DFT results

GeSiCSn (space group P3m1) by rSCAN => calculated band-gap energy 0.0 eV
ordered Cd$_{0.25}$Zn$_{0.75}$O (space group P3m1), +1.5% biaxial (0001) strain at constant perpendicular cell length by HSE06@PBE => calculated band-gap energy 1.7 eV [experiment: Cd0.25Zn0.75O (alloy, P63mc): band gap = 2.46 eV (film, near-band-edge luminescence)]
Hf$_2$SiN$_4$ (space group Cc) by HSE06@PBE => calculated band-gap energy 3.6 eV
PbCaZrTiO6 (space group F-43m) by r²SCAN => calculated band-gap energy 2.9 eV